DFT results

* tetragonal LiPbN (#131): PET-MAD-S 1.6 (machine-learned potential) mean atomic volume 16.9 Å³/atom
* tetragonal PbSnS2 (#123): PW91 mean atomic volume 26.0 Å³/atom
* monoclinic Ga3As2Sb (#10): PET-MAD-S 1.6 (machine-learned potential) mean atomic volume 20.5 Å³/atom
* orthorhombic HoY2Mn8Ge6 (#69): PBE mean atomic volume 16.6 Å³/atom
* tetragonal CuMnO2 (#123), pressure: 1.5 GPa: PBE mean atomic volume 10.4 Å³/atom [measured: CuMnO2 (C2/m) at ambient pressure: volume 11.38 Å³/atom (diffraction)]
* Mo2N (I41/amd), -2.4% biaxial strain in the (001) plane: PBEsol mean atomic volume 11.5 Å³/atom [measured: unstrained Mo2N (I41/amd): volume 11.76 Å³/atom (diffraction)]
* cubic Rb2LiMoF6 (#225): CHGNet 0.3.0+D3(BJ) (machine-learned potential) mean atomic volume 15.2 Å³/atom
* B2 ScAg (#221): PBEsol mean atomic volume 19.3 Å³/atom [measured: volume 19.86 Å³/atom (diffraction)]